Calculations on Cd$_4$S$_3$Se$_2$Zn (No. 160) (under biaxial strain of +0.8% in the (0001) plane) with PBEsol yield a calculated E$_g$^dir of 0.546 eV.
When unstrained Li2S (Fm-3m) is measured, the highest zone-centre phonon is 373 cm⁻¹ (powder, Raman spectroscopy). Calculations on Li$_2$S (No. 225) (lattice fixed to that of Li$_2$Se) with PBE (remark: without LO-TO splitting) yield an ω$_{max}$(Γ) of 301 cm-1.
Calculations on AlB2-type ZrB2 (P6/mmm) with revPBE yield a density of electronic states g(E) within roughly 0.2 eV on either side of the Fermi level of 0.099 states/eV per atom.
Calculations on Pt3TeSe5 (P3m1) (+2.4% biaxial strain in the (0001) plane) with rev-vdW-DF2 yield a volume per atom of 21.5 Å^3/atom.
In the lab, BP (F-43m) shows a smallest direct gap of 4.25 eV (film, photo- and electroreflectance). Calculations on zinc-blende BP (under biaxial strain of -3% in the (111) plane) with PBEsol yield a calculated E$_g$^dir of 2.840 eV.
Calculations on O$_4$SiSn (No. 3) with LDA (remark: doubtful: it includes the strain energy of another functional's geometry) yield a formation energy from the elements of -2.28 eV per atom.
Measurements on Ca2ZnN2 (I4/mmm) find a band gap of 1.6 eV (crystalline Ca2ZnN2, powder). Calculations on Ca2ZnN2 (I4/mmm) with HSE06@PBE yield a calculated E$_{gap}$ of 1.81 eV.
Calculations on Al$_4$As$_3$P (No. 25) (under biaxial strain of -2.4% in the (001) plane) with GFN1-xTB (tight binding) yield a volume per atom of 21.1 Å^3/atom.
With PET-OMAD-S (machine-learned potential), we obtain for SnGeSi14 (P-42m) a K$_0$ of 82 GPa.
With PBE+D3(BJ), we obtain for Al$_8$SSe$_5$Te$_2$ (No. 6) (+3% [100] uniaxial strain) a reciprocal of the direction-averaged inverse hole effective mass of 0.381 m₀, an energy relative to the unstrained structure of 5.409 meV atom⁻¹ and a longitudinal stress in uniaxial tension (+) or compression (−) of 2.269 GPa.
In experiments on CdS (F-43m), the band gap is 2.42 eV (sphalerite, 298 K). Calculations on zinc-blende CdS (No. 216) with HSE06@PBE yield a calculated E$_g$^dir of 2.039 eV.
Calculations on BiHf$_2$NaO$_6$ (No. 146) with PBEsol yield a volume per atom of 13.3 Å^3/atom.
Calculations on LaLuO3 (P3m1) (+1.6% uniaxial strain along [0001]) with AM05 yield an energy relative to the unstrained structure of 1.188 meV atom⁻¹ and a longitudinal stress in uniaxial tension (+) or compression (−) of 1.739 GPa.
Calculations on Ca$_2$FeO$_6$V (No. 12) with PBE+U yield a maximum spin magnetic moment on a single atom of 4.260 μB.
With rev-vdW-DF2, we obtain for Br$_2$Cr$_2$IP (No. 25) a volume per atom of 24.4 Å^3/atom.
Calculations on Bi2As4SeTe8 (Cm) (on the lattice of Bi2Sb4SeTe8) with r2SCAN+D3(BJ) yield a reciprocal of the direction-averaged inverse hole effective mass of 0.494 m₀.
With r2SCAN, we obtain for N$_6$Nb$_2$Ta$_3$V (No. 143) a volume per atom of 11.1 Å^3/atom.
Calculations on AlGa$_2$N$_6$Sc$_3$ (No. 156) (under biaxial strain of +3% in the (0001) plane) with MACE-MPA-0 (machine-learned potential) yield a volume per atom of 13.2 Å^3/atom.
Calculations on S$_3$SeSn$_2$ (No. 156) (applied [11$\bar{2}$0]–[1$\bar{1}$00] shear of +0.75%) with PBE+D3(BJ) yield a calculated E$_g$^dir of 1.049 eV.
With PET-MAD-S 1.6 (machine-learned potential), we obtain for AgIn$_2$ (No. 160) (+0.75% [11$\bar{2}$0] uniaxial strain) (remark: doubtful: the cells may differ in a second way, such as a distortion that only some of them made, so their differences needn't come from the stated change) an energy relative to the unstrained structure of -12.58 meV atom⁻¹ and a longitudinal stress in uniaxial tension (+) or compression (−) of 0.858 GPa.
With revPBE+D3(BJ), we obtain for AsIn$_3$PSb (No. 44) (remark: without LO-TO splitting) an ω$_{max}$(Γ) of 297 cm-1.
In the lab, unstrained Ge (Fd-3m) shows a volume of 22.64 Å³/atom (298 K, diffraction). Calculations on 4H-Ge (under biaxial strain of +0.75% in the (0001) plane) with GFN1-xTB (tight binding) yield a volume per atom of 24.6 Å^3/atom.
Calculations on As$_2$BrGe$_4$I (No. 8) with PBEsol yield a lattice parameter a of 13.44 Å, a cell parameter along the b axis of 3.981 Å, a c lattice constant of 7.278 Å, a crystallographic density D$_x$ of 5.654 g/cm³, a nearest-neighbor distance averaged over all atoms of 2.734 Å and an interaxial angle β in the conventional cell of 102.6 °.
Calculations on CuGaSSe (No. 156) (-1.5% [0001] uniaxial strain) with PBEsol yield a density of electronic states g(E) within roughly 0.2 eV on either side of the Fermi level of 0.240 states/eV per atom, a mean carrier speed at the Fermi energy of 2.462 10⁵ m/s, an energy relative to the unstrained structure of 1.668 meV atom⁻¹ and a longitudinal stress in uniaxial tension (+) or compression (−) of -1.762 GPa.
Experimentally, Bi2O3 (Pccn) has a = 4.955, b = 12.73, c = 5.585 Å (293 K, diffraction, on the paper's own axes). With PBEsol, we obtain for epsilon-Bi$_2$O$_3$ (No. 56) (remark: doubtful) a lattice parameter a of 4.975 Å.
Calculations on Bi$_2$Mg$_2$Sr (No. 164) with WC (remark: doubtful: it includes the strain energy of another functional's geometry) yield a formation energy from the elements of -0.63 eV per atom.
Experimentally, unstrained O2Si (P42/mnm) has an optical gap of 8.75 eV (single crystal, 290 K, optical absorption threshold). With GW (G0W0@PBE), we obtain for stishovite (O$_2$Si) (No. 136) (+1.5% [100] uniaxial strain) a calculated E$_{gap}$ of 7.83 eV.
Calculations on Re3Pd5 (Pmm2) with MACE-MPA-0 (machine-learned potential) yield an arithmetic mean of the Voigt and Reuss shear moduli of 82.64 GPa and an E$_{VRH}$ of 220.7 GPa.
With PBEsol, we obtain for AsGa$_4$P$_3$ (No. 8) an electron effective mass m* of 0.08 m₀.
With HSE06, we obtain for a two-dimensional (2D) nanosheet of MoS$_4$W (lattice fixed to that of WMoSe$_4$) an E$_{vac}$ − E$_{VBM}$ of 6.06 eV.
With HSE06, we obtain for a two-dimensional (2D) nanosheet of InS (+2.4% uniaxial strain along the shortest lattice vector) a calculated E$_g$^dir of 2.788 eV.
Calculations on InN$_4$ScY$_2$ (No. 10) with PET-OMAD-S+D3(BJ) (machine-learned potential) yield a lowest ω$_{opt}$(Γ) (< 0 if imaginary) of 112.7 cm-1.